With HSE06@PBE, we obtain for sphalerite (zinc sulphide) a calculated band-gap energy of 3.18 eV. Experimentally, it has a band gap of 3.8 eV (sphalerite, p-type).

Calculations on monoclinic Ge3Si3N8 (Pm, No. 6) with HSE06@PBE yield a calculated band-gap energy of 4.85 eV.

With HSE06@PBE, we obtain for ZrSnS4 (P3m1) (+4.5% shear strain between [1-100] and [0001]) a calculated band-gap energy of 1.81 eV.

Calculations on tetragonal Sr3ZrTi2O9 (P4/mmm, No. 123) with HSEsol yield a calculated band-gap energy of 3.16 eV.

With GGA-PBEsol, we obtain for Ti5Ge3 (P63/mcm) (+1.5% uniaxial strain along [0001]) a calculated band-gap energy of 0.00 eV. Measurements on unstrained Ti5Ge3 (P63/mcm) find a band gap of 0 eV (metallic, no gap).

Calculations on hexagonal MoSeTe (P63mc, No. 186) with PBE0 yield a calculated band-gap energy of 1.77 eV.

Calculations on SrPbGe2O6 (P4/mmm) (+2.25% uniaxial strain along [001]) with GGA-PBEsol yield a calculated band-gap energy of 0.00 eV.

With r²SCAN, we obtain for cubic Mg2OsH6 (Fm-3m, No. 225) (-1.5% biaxial strain in the (111) plane) a calculated band-gap energy of 3.79 eV.

With GGA-PBE, we obtain for MnFePtNi (Pmmm) (+0.8% biaxial strain in the (010) plane) a calculated band-gap energy of 0.00 eV.

Calculations on monoclinic LaAsTe3 (P21/m, No. 11) with GGA-PBE yield a calculated band-gap energy of 0.00 eV.

Calculations on an isolated sheet of W2MoS5Se with r2SCAN+rVV10 yield a calculated band-gap energy of 1.82 eV.

With GW (G₀W₀@PBE), we obtain for BeSe (P42/mnm) a calculated band-gap energy of 4.13 eV. Experiment gives BeSe (adamantine, F-43m) a band gap of 4.3 eV (300 K).

Calculations on In8GeSiO16 (P-1) (at 2 GPa) with GGA-PBE yield a calculated band-gap energy of 1.13 eV.

With GGA-PBEsol, we obtain for SnCdO2 (P4mm) a calculated band-gap energy of 0.00 eV.

Calculations on PF5 (P63/mmc) with rev-vdW-DF2 yield a calculated band-gap energy of 7.01 eV.

Calculations on diamond (carbon) (+3% uniaxial strain along [001]) with PBEsol0 yield a calculated band-gap energy of 5.96 eV. Experimentally, unstrained C (diamond, Fd-3m) has a band gap of 5.48 eV (298 K).

With LDA, we obtain for rhombohedral ZrMoC2 (R-3m, No. 166) (at 9 GPa) a calculated band-gap energy of 0.00 eV.

Calculations on an isolated sheet of GeSSe with GGA-PBE (remark: doubtful: the gap is so narrow that the bands may be crossed or inverted) yield a calculated band-gap energy of 0.13 eV.

With GGA-PBEsol, we obtain for tetragonal Mg2ZrTiO6 (P4/mmm, No. 123) a calculated band-gap energy of 0.61 eV.

Calculations on trigonal SnGeSi2O8 (P3m1, No. 156) with PBE0@PBE yield a calculated band-gap energy of 5.27 eV.

With LDA, we obtain for rhombohedral AlGaO3 (R3c, No. 161) (+3.6% biaxial strain in the (0001) plane) a calculated band-gap energy of 3.45 eV. In the lab, AlGaO3 (alloy, R-3c) shows a band gap of 6.45 eV (film, XPS energy-loss onset).

Calculations on trigonal Sn2S3Se (P3m1, No. 156) (+2% biaxial strain in the (0001) plane, other dimensions held) with GW (G₀W₀@PBE) yield a calculated band-gap energy of 1.46 eV.

Calculations on monoclinic Ta2MoC3 (C2/m, No. 12) (+1.5% uniaxial strain along [001], other dimensions held) with GGA-PBEsol yield a calculated band-gap energy of 0.00 eV.

Calculations on KBiTe2 (R-3m) with HSE06@PBE yield a calculated band-gap energy of 1.56 eV.